DFT results

[PBE] Mo2W [Fmmm, #69], -1.5% biaxial strain in the (001) plane: atomic volume = 15.7 Å^3/atom
[SevenNet-l3i5 (machine-learned potential)] Sn2PbCaO6 [Amm2, #38], at 2 GPa: atomic volume = 13.5 Å^3/atom
[PBEsol] HfZrO4 [P21/c]: atomic volume = 12.6 Å^3/atom
[r2SCAN] NbTaCN [Pm, #6], -1.5% uniaxial strain along [100]: atomic volume = 13.5 Å^3/atom
[PBE] LiCu2 [P6/mmm]: atomic volume = 12.9 Å^3/atom
[PBE+D3(BJ)] TaGaCl8 [P2, #3]: atomic volume = 27.6 Å^3/atom
[PET-OMat-S (machine-learned potential)] CaMnO2 [R-3m] (remark: not the ground state): atomic volume = 12.7 Å^3/atom
[LDA] WTa3S8 [Imm2, #44]: atomic volume = 17.3 Å^3/atom
[PBE+D3] beta-InSe [P63/mmc], -4.5% biaxial strain in the (0001) plane: atomic volume = 28.5 Å^3/atom
[PBE] Ga2MoB2 [Imm2, #44]: atomic volume = 12.8 Å^3/atom
[SevenNet-0 (machine-learned potential)] Ru2SrBaO6 [Fm-3m, #225], -0.5% biaxial strain in the (111) plane: atomic volume = 13.0 Å^3/atom
[PBEsol] Al4Ni3 [C2/m, #12], -0.5% uniaxial strain along [010]: atomic volume = 14.0 Å^3/atom
[PBEsol] CrF3 (chromium(III) fluoride) [R-3c, #167], +2.4% biaxial strain in the (0001) plane: atomic volume = 12.0 Å^3/atom
[PBEsol] FeMn2Te3 [R-3c, #167]: atomic volume = 19.0 Å^3/atom
[PBE] HgNa2GeO4 [Pmm2, #25]: atomic volume = 12.5 Å^3/atom
[r2SCAN+rVV10] zinc-blende gallium nitride: atomic volume = 11.4 Å^3/atom [experiment: GaN (P63mc): volume 11.52 Å³/atom (diffraction)]
[SCAN] ZrHfRu4Si4 [P4/mmm, #123]: atomic volume = 15.2 Å^3/atom
[PW91] PtS [P42/mmc]: atomic volume = 19.0 Å^3/atom [experiment: volume 18.36 Å³/atom (diffraction)]
[PBE] tausonite (strontium titanate): atomic volume = 12.2 Å^3/atom [experiment: volume 11.85 Å³/atom (diffraction)]
[vdW-DF] WSeTe [P-6m2, #187]: atomic volume = 26.1 Å^3/atom
[PET-OMat-S (machine-learned potential)] Al5Cu [R-3c, #167]: atomic volume = 15.6 Å^3/atom
[rev-vdW-DF2] Pb4SSe3 [Pmm2]: atomic volume = 28.7 Å^3/atom
[LDA] Cd3MgTe4 [Cm, #8]: atomic volume = 33.5 Å^3/atom
[PET-OMAD-S (machine-learned potential)] Au4Ag [C2/m], +1.5% uniaxial strain along [010]: atomic volume = 16.9 Å^3/atom
[PBEsol] CaSi2 [I41/amd]: atomic volume = 20.0 Å^3/atom [experiment: CaSi2 (P-3m1): volume 22.25 Å³/atom (diffraction)]
[LDA] SnGeSeTe [Pmm2, #25], -0.75% biaxial strain in the (001) plane: atomic volume = 26.7 Å^3/atom
[PET-OMAD-S (machine-learned potential)] Zn2Ag2Sr [I4/mmm, #139]: atomic volume = 20.8 Å^3/atom
[PBE] wurtzite aluminum nitride, +1.5% biaxial strain in the (0001) plane: atomic volume = 10.9 Å^3/atom [experiment: unstrained AlN (P63mc): volume 10.43 Å³/atom (diffraction)]
[r2SCAN] ZrOSe [P4/nmm, #129]: atomic volume = 15.0 Å^3/atom
[PBEsol] Ni3Sn4 [C2/m]: atomic volume = 17.4 Å^3/atom [experiment: volume 17.86 Å³/atom (diffraction)]
[GFN1-xTB (tight binding)] SnSi3 [P3m1, #156]: atomic volume = 24.1 Å^3/atom
[PET-MAD-S 1.6 (machine-learned potential)] HfZrTiN3 [P3m1], -1.5% biaxial strain in the (0001) plane: atomic volume = 11.0 Å^3/atom